Relaxed structures from a DFT study of interstitial Mn in GeSe (Pnma)

They can include metastable forms and reference structures, such as a clean host or a free molecule. Learned potentials proposed many of the starting structures, and made any amorphous part.

A periodic cell (Ge24MnSe24, charge +3, net moment 4 μB), relaxed in HSE06:
49
Lattice="0 -3.7969 -9.0978 0 -11.3908 0 -10.9665 0 -4.5489" pbc="T T T"
Ge -9.727 -14.325 -13.115
Se -9.306 -12.321 -11.502
Se -9.262 -8.52 -11.501
Se -9.283 -4.733 -11.418
Ge -6.842 -4.693 -10.731
Ge -6.73 -12.233 -10.625
Ge -6.564 -8.445 -10.59
Ge -1.458 -12.306 -9.585
Ge -1.471 -8.601 -9.64
Ge -1.446 -4.862 -9.54
Se -3.914 -12.442 -9.051
Se -7.207 -2.783 -9.077
Se -7.13 -10.352 -8.973
Se -3.942 -8.597 -9.028
Se -7.161 -6.562 -9.017
Se -3.903 -4.835 -8.934
Ge -9.641 -6.623 -8.529
Ge -9.652 -2.799 -8.485
Ge -9.611 -10.402 -8.441
Ge -4.25 -10.543 -7.402
Ge -4.139 -2.895 -7.275
Ge -4.13 -6.757 -7.23
Se -1.594 -10.48 -6.9
Se -1.537 -6.582 -6.89
Se -9.373 -4.711 -6.882
Se -9.323 -12.307 -6.819
Se -9.372 -8.467 -6.817
Se -1.555 -2.935 -6.844
Ge -6.818 -12.345 -6.292
Ge -6.872 -8.384 -6.32
Ge -6.842 -4.673 -6.252
Ge -0.45 -8.397 -5.586
Ge -0.462 -12.523 -5.525
Ge -1.274 -4.767 -5.093
Se -7.234 -10.376 -4.698
Se -7.247 -6.566 -4.585
Se -7.172 -2.804 -4.569
Se -3.963 -12.316 -4.466
Se -3.916 -8.627 -4.521
Se -3.755 -4.792 -4.539
Mn -2.137 -10.48 -4.418
Ge -9.727 -6.615 -4.117
Ge -9.649 -2.783 -4.072
Ge -5.086 -10.459 -3.156
Ge -4.162 -6.704 -2.869
Ge -4.19 -2.876 -2.861
Se -1.714 -6.705 -2.219
Se -1.714 -2.87 -2.184
Se -1.693 -10.496 -1.995

A periodic cell (Ge24MnSe24, charge +2, net moment 5 μB), relaxed in HSE06:
49
Lattice="0 -3.7969 -9.0978 0 -11.3908 0 -10.9665 0 -4.5489" pbc="T T T"
Ge -9.771 -14.33 -13.097
Se -9.313 -12.322 -11.52
Se -9.276 -8.502 -11.5
Se -9.287 -4.739 -11.408
Ge -6.842 -4.713 -10.719
Ge -6.792 -12.233 -10.623
Ge -6.716 -8.497 -10.626
Ge -1.314 -12.277 -9.626
Ge -1.338 -4.848 -9.571
Se -3.788 -12.467 -9.155
Se -3.845 -8.607 -9.052
Se -7.192 -2.797 -9.063
Se -7.218 -10.364 -8.978
Se -7.171 -6.592 -9.01
Se -3.839 -4.827 -9
Ge -9.637 -6.623 -8.499
Ge -9.656 -2.825 -8.494
Ge -9.764 -10.425 -8.32
Ge -4.175 -10.584 -7.494
Ge -4.115 -2.885 -7.367
Ge -4.081 -6.759 -7.286
Se -9.358 -4.717 -6.863
Se -9.281 -12.367 -6.789
Se -1.566 -10.481 -6.821
Se -9.341 -8.441 -6.776
Se -1.52 -6.601 -6.798
Se -1.587 -2.939 -6.811
Ge -6.761 -12.368 -6.292
Ge -6.825 -8.382 -6.331
Ge -6.829 -4.68 -6.238
Ge -0.51 -12.471 -5.513
Ge -0.421 -8.397 -5.484
Ge -1.317 -4.753 -5.028
Se -7.287 -10.385 -4.736
Se -7.207 -6.57 -4.572
Se -7.163 -2.809 -4.565
Se -4.104 -8.599 -4.507
Se -3.798 -4.771 -4.527
Se -4.098 -12.311 -4.421
Mn -2.352 -10.443 -4.359
Ge -9.701 -6.614 -4.137
Ge -9.658 -2.76 -4.085
Ge -5.248 -10.439 -3.15
Ge -4.199 -6.676 -2.839
Ge -4.196 -2.877 -2.811
Se -1.726 -6.698 -2.283
Se -1.698 -2.846 -2.243
Se -1.335 -10.475 -2.078
Ge -1.383 -4.788 -0.616

A periodic cell (Ge24MnSe24, charge +1, net moment 4 μB), relaxed in HSE06:
49
Lattice="0 -3.7969 -9.0978 0 -11.3908 0 -10.9665 0 -4.5489" pbc="T T T"
Se -9.259 -8.51 -11.604
Se -9.28 -12.273 -11.54
Se -9.303 -4.649 -11.532
Ge -6.871 -4.64 -10.886
Ge -6.823 -12.264 -10.838
Ge -6.815 -8.441 -10.849
Ge -1.485 -12.394 -9.59
Ge -1.511 -8.506 -9.568
Se -7.221 -10.369 -9.212
Se -7.308 -6.554 -9.225
Se -7.206 -2.749 -9.183
Se -3.799 -4.782 -9.051
Se -3.912 -12.41 -9.028
Se -3.927 -8.565 -9.019
Ge -9.768 -6.969 -8.928
Ge -9.687 -10.479 -8.646
Ge -9.652 -2.811 -8.54
Ge -4.135 -6.653 -7.358
Ge -4.162 -10.51 -7.344
Ge -4.114 -2.927 -7.34
Se -9.166 -8.594 -6.993
Se -9.281 -12.274 -6.917
Se -1.674 -10.454 -6.816
Se -1.662 -6.679 -6.799
Se -1.62 -2.872 -6.801
Se -9.086 -4.427 -6.722
Ge -6.635 -8.514 -6.353
Mn -10.42 -6.458 -6.441
Ge -6.777 -12.23 -6.311
Ge -6.593 -4.524 -6.222
Ge -1.301 -12.349 -5.139
Ge -1.386 -8.561 -5.117
Ge -1.309 -4.774 -5.134
Se -6.947 -6.592 -4.659
Se -3.755 -12.39 -4.553
Se -7.122 -10.344 -4.645
Se -3.875 -8.617 -4.615
Se -3.812 -4.755 -4.605
Se -7.027 -2.664 -4.525
Ge -9.536 -2.775 -4.219
Ge -9.61 -10.403 -4.147
Ge -9.359 -6.613 -4.037
Ge -4.542 -6.698 -3.104
Ge -4.187 -10.511 -2.891
Ge -4.156 -2.894 -2.88
Se -1.729 -10.44 -2.235
Se -1.702 -2.885 -2.223
Se -1.931 -6.671 -2.129
Ge -1.349 -0.951 -0.575

A periodic cell (Ge24MnSe24, charge -1, net moment 4 μB), relaxed in HSE06 with forces of up to 0.10 eV/Å left:
49
Lattice="0 -3.7969 -9.0978 0 -11.3908 0 -10.9665 0 -4.5489" pbc="T T T"
Ge -9.821 -10.411 -13.086
Se -9.353 -12.239 -11.446
Se -9.317 -8.528 -11.425
Se -9.131 -4.669 -11.33
Ge -6.959 -12.27 -10.747
Ge -6.962 -8.576 -10.642
Ge -6.694 -4.611 -10.505
Ge -1.241 -12.433 -9.587
Ge -1.254 -8.552 -9.567
Se -3.735 -12.403 -9.147
Se -3.738 -8.652 -9.068
Se -3.732 -4.851 -9.039
Se -7.226 -10.426 -8.925
Se -7.152 -6.481 -8.859
Se -7.056 -2.851 -8.698
Ge -9.676 -6.568 -8.455
Ge -9.592 -2.793 -8.462
Ge -9.695 -10.428 -8.419
Ge -4.053 -10.568 -7.413
Ge -4.041 -6.768 -7.359
Ge -3.998 -2.914 -7.406
Se -1.544 -10.566 -6.878
Se -1.482 -2.852 -6.923
Se -9.324 -8.508 -6.792
Se -1.537 -6.714 -6.823
Se -9.419 -4.657 -6.78
Se -9.335 -12.3 -6.739
Ge -6.884 -4.577 -6.684
Ge -6.838 -8.528 -6.329
Ge -6.82 -12.264 -6.226
Ge -1.21 -8.674 -5.193
Ge -1.111 -4.718 -5.241
Ge -1.222 -12.41 -5.141
Se -7.371 -6.528 -4.806
Se -3.665 -8.828 -4.714
Se -3.56 -4.673 -4.747
Se -7.047 -2.834 -4.644
Se -3.693 -12.441 -4.536
Se -7.096 -10.331 -4.539
Ge -9.547 -10.425 -3.965
Ge -9.456 -2.765 -3.987
Mn -3.521 -6.748 -3.326
Ge -4.052 -10.537 -2.9
Ge -5.96 -6.617 -2.915
Ge -4.039 -2.994 -2.939
Se -1.589 -10.524 -2.219
Se -1.591 -2.915 -2.208
Se -1.37 -6.689 -2.107
Ge -1.272 -1.015 -0.534

A periodic cell (Ge24MnSe24, charge -2, net moment 5 μB), relaxed in HSE06 with forces of up to 0.13 eV/Å left:
49
Lattice="0 -3.7969 -9.0978 0 -11.3908 0 -10.9665 0 -4.5489" pbc="T T T"
Ge -9.753 -10.396 -13.138
Se -9.44 -12.348 -11.562
Se -9.268 -4.663 -11.648
Se -9.417 -8.458 -11.441
Ge -7.023 -12.233 -10.853
Ge -6.945 -8.469 -10.854
Ge -6.8 -4.669 -10.886
Ge -1.509 -8.644 -9.692
Ge -10.716 -4.826 -9.747
Se -3.949 -12.444 -9.319
Se -3.981 -8.717 -9.338
Se -3.848 -4.809 -9.303
Se -7.157 -6.522 -9.226
Se -7.237 -2.82 -9.194
Se -7.331 -10.334 -9.12
Ge -9.538 -6.651 -8.524
Ge -9.594 -2.924 -8.46
Ge -9.749 -10.368 -8.326
Ge -4.316 -10.579 -7.682
Ge -4.139 -3.302 -7.3
Ge -4.171 -6.214 -7.23
Se -1.794 -6.881 -6.982
Se -1.702 -2.77 -7.025
Se -1.876 -10.506 -6.87
Se -9.226 -4.753 -6.757
Se -9.243 -12.242 -6.692
Se -9.359 -8.615 -6.506
Ge -6.729 -12.249 -6.2
Ge -6.804 -8.454 -6.163
Ge -6.732 -4.692 -6.056
Mn -2.231 -4.785 -5.718
Ge -1.458 -12.383 -5.235
Ge -1.571 -8.63 -5.153
Se -3.877 -12.474 -4.555
Se -7.028 -10.372 -4.505
Ge -9.58 -10.307 -4.489
Se -3.96 -8.592 -4.485
Se -7.248 -6.605 -4.461
Se -7.162 -2.751 -4.465
Se -4.204 -4.876 -4.226
Ge -9.658 -2.863 -4.131
Ge -4.161 -10.532 -2.892
Ge -4.201 -2.898 -2.732
Ge -4.202 -6.764 -2.402
Se -1.669 -6.705 -2.359
Se -1.667 -10.521 -2.305
Se -1.697 -2.948 -2.31
Ge -1.357 -1.038 -0.651
Ge -1.487 -8.575 -0.62

A periodic cell (Ge24MnSe24, charge -2, net moment 1 μB), relaxed in HSE06 with forces of up to 0.11 eV/Å left:
49
Lattice="0 -3.7969 -9.0978 0 -11.3908 0 -10.9665 0 -4.5489" pbc="T T T"
Ge -9.723 -14.219 -13.068
Se -9.39 -8.495 -11.53
Se -9.399 -12.253 -11.415
Se -9.37 -4.712 -11.397
Ge -6.996 -12.262 -10.774
Ge -6.846 -4.689 -10.741
Ge -5.834 -8.57 -10.469
Se -3.92 -12.62 -9.206
Se -6.977 -10.437 -9.106
Se -3.9 -4.894 -9.116
Se -7.278 -2.728 -9.14
Se -3.845 -8.597 -8.863
Se -7.146 -6.382 -8.9
Ge -9.543 -10.306 -8.549
Ge -9.561 -6.59 -8.522
Ge -9.791 -2.748 -8.504
Ge -4.197 -3.032 -7.438
Ge -4.076 -6.763 -7.052
Se -9.358 -12.195 -6.878
Se -1.553 -10.626 -6.932
Ge -4.083 -10.427 -6.94
Se -9.219 -8.476 -6.866
Se -1.541 -6.647 -6.942
Se -9.446 -4.624 -6.808
Se -1.705 -2.952 -6.799
Ge -6.904 -4.683 -6.37
Ge -6.8 -12.304 -6.283
Ge -6.555 -8.467 -6.21
Ge -0.603 -8.604 -5.539
Ge -1.431 -12.412 -5.107
Se -3.691 -8.676 -5.122
Ge -1.32 -4.836 -5.138
Se -3.892 -12.376 -4.574
Se -7.222 -10.403 -4.554
Se -3.844 -4.874 -4.592
Se -7.213 -2.775 -4.59
Se -7.209 -6.541 -4.547
Ge -9.717 -6.622 -4.07
Ge -9.701 -2.764 -4.079
Mn -5.618 -8.557 -3.704
Ge -4.162 -2.863 -3.007
Ge -4.402 -6.54 -2.758
Se -1.772 -10.47 -2.399
Ge -4.329 -10.409 -2.253
Se -1.73 -2.925 -2.282
Se -1.974 -6.721 -2.236
Ge -1.469 -8.674 -0.615
Ge -1.435 -4.821 -0.643
Ge -1.457 -0.917 -0.636

A periodic cell (Ge24MnSe24, charge -2, net moment 3 μB), relaxed in HSE06:
49
Lattice="0 -3.7969 -9.0978 0 -11.3908 0 -10.9665 0 -4.5489" pbc="T T T"
Ge -9.76 -14.224 -13.058
Se -9.381 -8.506 -11.496
Se -9.438 -12.261 -11.418
Se -9.377 -4.699 -11.386
Ge -7.05 -12.29 -10.686
Ge -6.882 -4.704 -10.695
Ge -5.739 -8.539 -10.57
Ge -1.478 -12.434 -9.697
Se -3.934 -12.615 -9.223
Se -7.009 -10.42 -9.113
Se -3.873 -4.9 -9.108
Se -7.324 -2.759 -9.084
Se -3.808 -8.579 -8.903
Se -7.195 -6.378 -8.869
Ge -9.518 -10.297 -8.606
Ge -9.599 -6.564 -8.511
Ge -9.81 -2.77 -8.46
Ge -4.182 -3.035 -7.464
Ge -4.07 -6.827 -7.057
Se -1.517 -10.671 -6.993
Ge -4.035 -10.433 -7.006
Se -9.385 -12.193 -6.891
Se -9.265 -8.486 -6.905
Se -1.538 -6.628 -6.937
Se -9.451 -4.635 -6.757
Se -1.716 -2.947 -6.781
Ge -6.906 -4.695 -6.361
Ge -6.861 -12.309 -6.261
Ge -6.573 -8.452 -6.242
Ge -0.648 -8.613 -5.549
Se -3.639 -8.751 -5.22
Ge -1.461 -12.403 -5.108
Ge -1.31 -4.839 -5.127
Se -7.281 -10.401 -4.602
Se -7.238 -6.55 -4.581
Se -3.818 -4.862 -4.627
Se -7.23 -2.784 -4.578
Se -3.911 -12.358 -4.503
Ge -9.752 -6.588 -4.052
Ge -9.709 -2.794 -4.05
Mn -5.594 -8.558 -3.728
Ge -4.086 -2.922 -3.017
Ge -4.337 -6.517 -2.749
Se -1.77 -10.453 -2.397
Ge -4.267 -10.36 -2.28
Se -1.671 -2.913 -2.257
Se -1.931 -6.661 -2.191
Ge -1.367 -4.783 -0.584
Ge -1.454 -0.917 -0.626

A periodic cell (Ge24MnSe24, charge -2, net moment 3 μB), relaxed in HSE06:
49
Lattice="0 -3.7969 -9.0978 0 -11.3908 0 -10.9665 0 -4.5489" pbc="T T T"
Se -9.415 -12.383 -11.643
Se -9.335 -4.646 -11.626
Se -9.313 -8.578 -11.524
Ge -6.988 -12.281 -10.892
Ge -6.88 -8.551 -10.897
Ge -6.848 -4.736 -10.91
Ge -1.491 -12.279 -9.652
Ge -1.438 -8.507 -9.613
Ge -1.535 -4.757 -9.634
Se -3.942 -12.283 -9.29
Se -7.269 -6.614 -9.302
Se -4.046 -4.708 -9.263
Se -7.341 -10.408 -9.163
Se -7.193 -2.835 -9.214
Se -3.849 -8.465 -9.026
Ge -9.646 -6.734 -8.549
Ge -9.557 -2.964 -8.489
Ge -9.757 -10.44 -8.393
Ge -4.24 -10.47 -7.564
Ge -4.263 -3.125 -7.266
Ge -4.407 -6.135 -7.243
Se -1.806 -2.745 -7.018
Se -9.129 -4.835 -6.868
Se -9.256 -12.402 -6.839
Se -1.807 -10.473 -6.737
Se -1.23 -6.886 -6.741
Se -9.343 -8.702 -6.561
Ge -6.726 -12.359 -6.246
Ge -6.783 -8.553 -6.244
Ge -6.618 -4.77 -6.103
Mn -2.483 -4.937 -6.028
Ge -0.013 -5.053 -5.317
Ge -1.463 -12.429 -5.171
Ge -1.4 -8.66 -4.973
Se -7.041 -10.464 -4.565
Se -3.885 -12.386 -4.499
Ge -9.589 -10.328 -4.471
Se -7.175 -6.695 -4.548
Se -7.194 -2.79 -4.493
Se -3.869 -8.46 -4.444
Se -4.167 -4.79 -4.268
Ge -9.673 -6.634 -4.157
Ge -9.687 -2.879 -4.1
Ge -4.191 -10.417 -2.867
Ge -4.237 -2.836 -2.716
Ge -4.165 -6.708 -2.482
Se -1.641 -6.572 -2.29
Se -1.715 -10.462 -2.204
Se -1.757 -2.846 -2.233

A periodic cell (Ge24MnSe24, net moment 3 μB), relaxed in HSE06:
49
Lattice="0 -3.7969 -9.0978 0 -11.3908 0 -10.9665 0 -4.5489" pbc="T T T"
Ge -9.731 -14.22 -13.059
Se -9.249 -12.313 -11.435
Se -9.161 -8.502 -11.369
Se -9.316 -4.707 -11.432
Ge -6.862 -12.263 -10.673
Ge -6.935 -4.736 -10.683
Ge -6.72 -8.475 -10.576
Ge -1.259 -8.617 -9.605
Ge -1.235 -4.866 -9.581
Ge -1.24 -12.332 -9.537
Se -3.758 -4.817 -9.176
Se -3.738 -12.456 -9.109
Se -3.737 -8.643 -9.067
Se -7.214 -2.806 -9.011
Se -7.148 -10.302 -8.873
Se -7.093 -6.64 -8.834
Ge -9.667 -10.377 -8.459
Ge -9.636 -6.615 -8.466
Ge -9.696 -2.831 -8.455
Ge -4.067 -10.57 -7.405
Ge -4.032 -6.72 -7.429
Ge -4.062 -2.972 -7.442
Se -1.521 -6.67 -6.88
Se -1.565 -2.988 -6.882
Se -9.285 -12.32 -6.813
Se -1.581 -10.528 -6.801
Se -9.371 -8.466 -6.776
Se -9.298 -4.713 -6.79
Ge -6.846 -8.333 -6.594
Ge -6.8 -12.391 -6.357
Ge -6.792 -4.668 -6.243
Ge -1.214 -12.496 -5.198
Ge -1.187 -8.534 -5.213
Ge -1.236 -4.82 -5.131
Se -7.288 -10.365 -4.832
Se -3.682 -12.622 -4.661
Se -3.669 -8.509 -4.668
Se -7.057 -6.617 -4.642
Se -7.095 -2.773 -4.553
Se -3.694 -4.854 -4.514
Ge -9.494 -6.582 -4.013
Ge -9.557 -2.863 -3.995
Mn -3.406 -10.579 -3.289
Ge -5.854 -10.446 -2.933
Ge -4.028 -6.768 -2.881
Ge -4.029 -2.966 -2.863
Se -1.576 -6.718 -2.191
Se -1.568 -2.949 -2.205
Se -1.279 -10.486 -2.067

A periodic cell (Ge24MnSe24, net moment 5 μB), relaxed in HSE06:
49
Lattice="0 -3.7969 -9.0978 0 -11.3908 0 -10.9665 0 -4.5489" pbc="T T T"
Ge -9.82 -14.262 -13.077
Se -9.438 -12.31 -11.441
Se -9.108 -8.503 -11.409
Se -9.337 -4.682 -11.442
Ge -6.933 -4.668 -10.746
Ge -7.212 -12.482 -10.553
Ge -6.648 -8.431 -10.646
Ge -1.206 -4.812 -9.578
Se -3.699 -4.798 -9.152
Se -3.653 -12.437 -9.084
Se -7.148 -10.472 -9.13
Se -3.698 -8.655 -9.065
Se -7.32 -2.883 -8.887
Se -6.992 -6.743 -8.745
Ge -9.723 -10.454 -8.482
Ge -9.536 -6.658 -8.52
Ge -9.817 -2.892 -8.314
Ge -4.015 -10.561 -7.383
Ge -3.967 -6.715 -7.438
Ge -4.024 -2.948 -7.428
Se -9.333 -8.541 -6.86
Se -1.459 -6.644 -6.914
Se -9.289 -12.315 -6.768
Se -1.538 -10.515 -6.802
Se -1.562 -2.948 -6.816
Ge -6.806 -8.384 -6.651
Se -9.306 -4.803 -6.733
Ge -6.789 -12.318 -6.254
Ge -6.788 -4.679 -6.255
Ge -1.126 -8.518 -5.237
Ge -1.291 -12.442 -5.125
Ge -1.201 -4.821 -5.121
Se -7.361 -10.293 -4.735
Se -3.569 -8.466 -4.741
Se -6.995 -6.681 -4.687
Se -3.745 -12.559 -4.622
Se -3.669 -4.83 -4.545
Se -7.085 -2.774 -4.541
Ge -9.44 -6.552 -4.076
Ge -9.561 -2.839 -3.996
Mn -3.508 -10.459 -3.23
Ge -4.001 -6.766 -2.937
Ge -4.018 -2.967 -2.874
Ge -5.963 -10.277 -2.814
Se -1.549 -6.713 -2.243
Se -1.547 -2.904 -2.2
Se -1.315 -10.481 -2.125
Ge -1.179 -8.54 -0.496
Ge -1.242 -4.82 -0.547

A periodic cell (Ge24MnSe24, charge +3, net moment 4 μB), relaxed in DD-RSH-CAM:
49
Lattice="0 -3.7969 -9.0978 0 -11.3908 0 -10.9665 0 -4.5489" pbc="T T T"
Ge -9.742 -14.334 -13.12
Se -9.281 -12.317 -11.527
Se -9.241 -8.52 -11.514
Se -9.276 -4.744 -11.419
Ge -6.825 -4.694 -10.73
Ge -6.701 -12.239 -10.611
Ge -6.532 -8.439 -10.585
Ge -1.461 -8.596 -9.654
Ge -1.438 -12.296 -9.559
Ge -1.442 -4.87 -9.512
Se -7.202 -2.793 -9.064
Se -3.904 -12.439 -9.044
Se -7.134 -10.347 -8.969
Se -3.935 -8.608 -9.015
Se -7.165 -6.555 -9.009
Se -3.91 -4.835 -8.921
Ge -9.652 -6.626 -8.524
Ge -9.662 -2.794 -8.498
Ge -9.621 -10.408 -8.439
Ge -4.236 -10.55 -7.382
Ge -4.147 -2.892 -7.263
Ge -4.144 -6.765 -7.221
Se -1.561 -10.475 -6.944
Se -1.541 -6.592 -6.881
Se -9.376 -4.702 -6.889
Se -1.554 -2.943 -6.856
Se -9.319 -12.315 -6.815
Se -9.373 -8.471 -6.812
Ge -6.798 -12.337 -6.293
Ge -6.856 -8.375 -6.333
Ge -6.835 -4.673 -6.257
Ge -0.432 -12.518 -5.551
Ge -0.415 -8.407 -5.595
Ge -1.255 -4.769 -5.093
Se -7.256 -10.365 -4.711
Se -7.242 -6.565 -4.582
Se -7.178 -2.805 -4.576
Se -3.995 -12.321 -4.47
Se -3.965 -8.621 -4.52
Se -3.756 -4.787 -4.545
Mn -2.137 -10.475 -4.406
Ge -9.735 -6.611 -4.142
Ge -9.659 -2.785 -4.083
Ge -5.14 -10.461 -3.159
Ge -4.199 -6.7 -2.874
Ge -4.22 -2.873 -2.863
Se -1.737 -6.712 -2.216
Se -1.725 -2.855 -2.191
Se -1.686 -10.499 -1.942

A periodic cell (Ge24MnSe24, charge +2, net moment 5 μB), relaxed in DD-RSH-CAM:
49
Lattice="0 -3.7969 -9.0978 0 -11.3908 0 -10.9665 0 -4.5489" pbc="T T T"
Ge -9.789 -14.336 -13.099
Se -9.296 -12.323 -11.53
Se -9.26 -8.502 -11.507
Se -9.285 -4.742 -11.406
Ge -6.833 -4.715 -10.716
Ge -6.771 -12.231 -10.616
Ge -6.69 -8.495 -10.623
Ge -1.3 -12.265 -9.607
Ge -1.329 -4.858 -9.551
Se -3.785 -12.473 -9.162
Se -3.845 -8.605 -9.053
Se -7.191 -2.797 -9.057
Se -7.218 -10.359 -8.969
Se -7.17 -6.593 -9
Se -3.844 -4.832 -9.001
Ge -9.647 -6.619 -8.501
Ge -9.666 -2.826 -8.495
Ge -9.779 -10.426 -8.314
Ge -4.182 -10.587 -7.5
Ge -4.127 -2.888 -7.366
Ge -4.093 -6.762 -7.279
Se -9.363 -4.716 -6.86
Se -9.279 -12.372 -6.787
Se -1.551 -10.483 -6.846
Se -9.342 -8.435 -6.775
Se -1.52 -6.6 -6.797
Se -1.587 -2.943 -6.816
Ge -6.747 -12.368 -6.297
Ge -6.815 -8.378 -6.338
Ge -6.818 -4.675 -6.243
Ge -0.483 -12.475 -5.528
Ge -0.394 -8.395 -5.495
Ge -1.308 -4.751 -5.025
Se -7.303 -10.385 -4.747
Se -7.207 -6.564 -4.576
Se -7.165 -2.808 -4.565
Se -4.141 -8.588 -4.509
Se -3.799 -4.77 -4.529
Se -4.128 -12.32 -4.425
Mn -2.349 -10.438 -4.349
Ge -9.708 -6.613 -4.149
Ge -9.667 -2.76 -4.09
Ge -5.283 -10.439 -3.15
Ge -4.216 -6.672 -2.835
Ge -4.211 -2.878 -2.809
Se -1.731 -6.703 -2.285
Se -1.699 -2.844 -2.242
Se -1.312 -10.474 -2.043
Ge -1.373 -4.79 -0.617

A periodic cell (Ge24MnSe24, charge +1, net moment 4 μB), relaxed in DD-RSH-CAM:
49
Lattice="0 -3.7969 -9.0978 0 -11.3908 0 -10.9665 0 -4.5489" pbc="T T T"
Se -9.237 -8.507 -11.591
Se -9.267 -12.288 -11.518
Se -9.296 -4.649 -11.529
Ge -6.776 -8.454 -10.861
Ge -6.848 -4.629 -10.9
Ge -6.795 -12.272 -10.831
Ge -1.512 -12.395 -9.578
Ge -1.551 -8.5 -9.548
Se -7.208 -10.376 -9.212
Se -7.269 -6.555 -9.242
Se -7.201 -2.753 -9.175
Se -3.94 -12.417 -9.015
Se -3.963 -8.556 -9
Ge -9.73 -6.976 -9.017
Se -3.797 -4.781 -9.042
Ge -9.693 -10.473 -8.655
Ge -9.658 -2.814 -8.534
Ge -4.181 -10.515 -7.323
Ge -4.145 -6.643 -7.334
Ge -4.119 -2.934 -7.321
Se -9.143 -8.585 -7.037
Se -9.291 -12.269 -6.918
Se -1.669 -10.448 -6.821
Se -1.651 -6.676 -6.802
Se -1.607 -2.87 -6.81
Se -9.058 -4.414 -6.722
Ge -6.616 -8.516 -6.361
Mn -10.468 -6.452 -6.433
Ge -6.774 -12.231 -6.307
Ge -6.561 -4.516 -6.219
Ge -1.282 -12.347 -5.143
Ge -1.372 -8.558 -5.115
Ge -1.292 -4.767 -5.128
Se -6.957 -6.598 -4.661
Se -3.748 -12.393 -4.563
Se -7.133 -10.341 -4.647
Se -3.883 -8.622 -4.628
Se -3.816 -4.754 -4.611
Se -7.012 -2.662 -4.505
Ge -9.53 -2.779 -4.235
Ge -9.628 -10.401 -4.149
Ge -9.365 -6.628 -4.008
Ge -4.589 -6.705 -3.112
Ge -4.203 -10.512 -2.901
Ge -4.166 -2.896 -2.887
Se -1.736 -10.437 -2.236
Se -1.706 -2.887 -2.217
Se -2.006 -6.67 -2.109
Ge -1.338 -0.947 -0.572

A periodic cell (Ge24MnSe24, net moment 5 μB), relaxed in DD-RSH-CAM with forces of up to 0.12 eV/Å left:
49
Lattice="0 -3.7969 -9.0978 0 -11.3908 0 -10.9665 0 -4.5489" pbc="T T T"
Ge -9.819 -14.273 -13.087
Se -9.46 -12.321 -11.44
Se -9.106 -8.513 -11.422
Se -9.335 -4.7 -11.448
Ge -6.934 -4.665 -10.745
Ge -7.229 -12.467 -10.552
Ge -6.646 -8.454 -10.642
Ge -1.17 -12.306 -9.567
Ge -1.194 -4.829 -9.556
Se -3.7 -4.777 -9.162
Se -3.655 -12.443 -9.086
Se -7.174 -10.476 -9.108
Se -3.711 -8.641 -9.069
Se -7.314 -2.884 -8.884
Se -6.999 -6.735 -8.765
Ge -9.764 -10.451 -8.465
Ge -9.553 -6.665 -8.53
Ge -9.821 -2.901 -8.315
Ge -4.034 -10.552 -7.391
Ge -3.981 -6.701 -7.433
Ge -4.054 -2.945 -7.427
Se -9.337 -8.53 -6.852
Se -1.459 -6.627 -6.927
Se -9.281 -12.324 -6.767
Se -1.552 -10.514 -6.786
Se -1.571 -2.944 -6.836
Ge -6.803 -8.384 -6.658
Se -9.306 -4.818 -6.742
Ge -6.77 -12.338 -6.275
Ge -6.773 -4.693 -6.263
Ge -1.095 -8.492 -5.25
Ge -1.292 -12.46 -5.122
Ge -1.208 -4.805 -5.124
Se -7.351 -10.289 -4.76
Se -3.543 -8.434 -4.761
Se -6.992 -6.696 -4.687
Se -3.756 -12.577 -4.644
Se -3.675 -4.832 -4.524
Se -7.061 -2.792 -4.545
Ge -9.447 -6.569 -4.085
Ge -9.546 -2.856 -4.021
Mn -3.465 -10.459 -3.225
Ge -4.004 -6.775 -2.927
Ge -4.036 -2.959 -2.866
Ge -5.975 -10.255 -2.816
Se -1.545 -6.686 -2.226
Se -1.552 -2.92 -2.186
Se -1.251 -10.475 -2.084
Ge -1.23 -4.811 -0.514

A periodic cell (Ge24MnSe24, charge -1, net moment 4 μB), relaxed in DD-RSH-CAM:
49
Lattice="0 -3.7969 -9.0978 0 -11.3908 0 -10.9665 0 -4.5489" pbc="T T T"
Ge -9.844 -10.414 -13.083
Se -9.365 -12.245 -11.438
Se -9.331 -8.527 -11.414
Se -9.131 -4.671 -11.328
Ge -6.97 -12.274 -10.741
Ge -6.974 -8.559 -10.632
Ge -6.68 -4.61 -10.513
Ge -1.222 -12.444 -9.582
Ge -1.237 -8.543 -9.555
Se -3.729 -12.399 -9.164
Se -3.733 -8.656 -9.073
Se -3.732 -4.852 -9.044
Se -7.233 -10.423 -8.913
Se -7.15 -6.472 -8.849
Se -7.056 -2.844 -8.705
Ge -9.689 -6.564 -8.453
Ge -9.607 -2.791 -8.465
Ge -9.714 -10.431 -8.416
Ge -4.066 -10.572 -7.415
Ge -4.055 -6.768 -7.359
Ge -4.008 -2.911 -7.409
Se -1.542 -10.573 -6.889
Se -1.478 -2.851 -6.934
Se -9.32 -8.51 -6.792
Se -1.539 -6.712 -6.822
Se -9.413 -4.649 -6.778
Se -9.339 -12.303 -6.734
Ge -6.873 -4.578 -6.687
Ge -6.825 -8.53 -6.334
Ge -6.81 -12.264 -6.228
Ge -1.198 -8.686 -5.2
Ge -1.091 -4.708 -5.246
Ge -1.214 -12.412 -5.139
Se -7.389 -6.527 -4.812
Se -3.55 -4.66 -4.758
Se -3.663 -8.849 -4.733
Se -7.047 -2.838 -4.641
Se -3.696 -12.445 -4.535
Se -7.093 -10.33 -4.536
Ge -9.555 -10.425 -3.968
Ge -9.464 -2.768 -3.989
Mn -3.501 -6.753 -3.301
Ge -4.063 -10.541 -2.903
Ge -5.99 -6.603 -2.913
Ge -4.049 -2.993 -2.938
Se -1.587 -10.529 -2.226
Se -1.588 -2.916 -2.208
Se -1.318 -6.687 -2.094
Ge -1.26 -1.016 -0.531
